Simulation summary

LuAgSi (P-62m) was studied in r²SCAN, where its bulk elastic modulus equals 102 GPa.
Within r2SCAN+rVV10, KIr2As2 (I4/mmm) is found to have a net magnetization of 0.00 Bohr magnetons per atom.
Cs2PtBr6 (P-3m1) was studied in r2SCAN+rVV10, where its computed E_g (direct) equals 1.64 eV. Experimentally, Cs2PtBr6 (Fm-3m) has an optical gap of 1.88 eV (powder).
IrTe2Cl (P21/m) was studied in r2SCAN+rVV10, where its computed band-gap energy equals 0.48 eV.
Within r²SCAN, RaSr2TeO6 (I-4) is found to have a computed E_g (direct) of 4.08 eV.
Within PBE, Na3Cr4O8 (R-3m) is found to have a maximum atomic magnetic moment μ_max of 2.25 μB, a J_s of 0.00 T and a min(E_non-FM) − E_FM of -2 meV per magnetic atom.
Within r²SCAN, Sr2HgF6 (Immm) is found to have a net magnetization of 0.00 Bohr magnetons per atom.
Within r2SCAN+rVV10, LiVS2 (P-3m1) is found to have a maximum atomic magnetic moment μ_max of 1.61 μB, a J_s of 0.00 T and an unsigned degree of spin polarisation at E_F of 0.0 %.
Within HSE06, Ca2Ge3O8 (R-3m) is found to have a ΔE_f of -2.18 eV atom⁻¹.
Within r2SCAN+rVV10 with independent particles and HSE06's gap, at long wavelengths, Li2ZnSiS4 (Pc) (gap: HSE06, wavelength: 1030, thickness: 500) is found to have an independent-particle refractive index in the long-wavelength limit of 2.11 and a Δn(ω→0) in the IPA of 0.018.
CsMgFeSe3 (Cmcm) was studied in HSE06, where its computed E_g (direct) equals 2.34 eV.
ErNiSn (P-62m) was studied in PBE, where its rigidity modulus equals 52 GPa and its Young modulus equals 133 GPa.